Simulation summary

We ran r2SCAN on InAlO3 (space group R32) (uniaxially strained by +0.75% along [0001]) and found that its mean electron mass is 0.29 electron masses.

When Pb2SbBr (space group P3m1) (biaxial ε_∥ = +1.5%, (0001) plane) is calculated with LDA, the mean electron mass is 0.36 electron masses.

We ran PBEsol on PbGeC2 (space group P-4m2) and found that its mean electron mass is 0.07 electron masses.

When Al2AsSb (space group R3m) is calculated with PW91, the mean electron mass is 0.08 electron masses.

We ran PBEsol on sodium manganese(III) oxide (NaMnO2) (space group P-1) (remark: doubtful) and found that its mean electron mass is 1.90 electron masses.

When lead(II) hydride (PbH2) (space group P41212) is calculated with LAK, the mean electron mass is 0.46 electron masses.

When GaScO3 (space group R3c) (uniaxially strained by -0.8% along [11-20]) is calculated with PBE, the mean electron mass is 0.47 electron masses.

We ran PBE on α-gallium(III) arsenate (space group P3121) (biaxial ε_∥ = +1.5%, (11-20) plane) and found that its mean electron mass is 0.45 electron masses.

In experiments on CdGa2S4 (I-4), the electron mass is 0.21 m_e (single crystal, along c, 10 K, analysis of measured exciton spectra). We ran PBEsol on defect chalcopyrite cadmium gallium sulfide (space group I-4) and found that its mean electron mass is 0.21 electron masses.

We ran LDA on Sn4S5Se3 (space group P3m1) and found that its mean electron mass is 0.31 electron masses.

We ran PBE+SOC on zirconium(IV) silicate (ZrSiO4) (space group F-43m) (5 GPa) and found that its mean electron mass is 0.67 electron masses.

When Sn3N4 (space group P31c) is calculated with PBE+D3, the mean electron mass is 0.13 electron masses.

When WMo3Se8 (space group Pmm2) is calculated with LDA (remark: doubtful: the result may have an error that comes from the set-up or the analysis), the mean electron mass is 0.92 electron masses.

When H2HfWO6 (space group R-3) is calculated with PBEsol, the mean electron mass is 0.62 electron masses.

When arsenous iodide (AsI3) (space group R-3) (uniaxially strained by -1.6% along [1-100]) is calculated with rev-vdW-DF2, the mean electron mass is 0.45 electron masses.

We ran LAK on BaSr2Ti3O9 (space group P4/mmm) and found that its mean electron mass is 0.64 electron masses.

When Mg4CdSe5 (space group R3m) is calculated with PBE+D3(BJ), the mean electron mass is 0.17 electron masses.

We ran rev-vdW-DF2 on WMoTe4 (space group P-6m2) and found that its mean electron mass is 0.46 electron masses.

When InSi2VO8 (space group I-4m2) is calculated with LDA, the mean electron mass is 1.86 electron masses.

We ran PW91 on Ge2Sc2STe4 (space group Cm) (remark: doubtful) and found that its mean electron mass is 0.60 electron masses.

We ran PBEsol on Sn3Ge3N8 (space group P-6) and found that its mean electron mass is 0.16 electron masses.

When PbMgFeH6 (space group F-43m) (8 GPa) is calculated with PBE, the mean electron mass is 0.74 electron masses.

We ran PBE+D3(BJ) on AlBN2 (space group P-6m2) and found that its mean electron mass is 0.77 electron masses.

When CdZnS2 (space group P63mc) (biaxial ε_∥ = +1%, (10-10) plane) is calculated with GLLB-SC, the mean electron mass is 0.18 electron masses.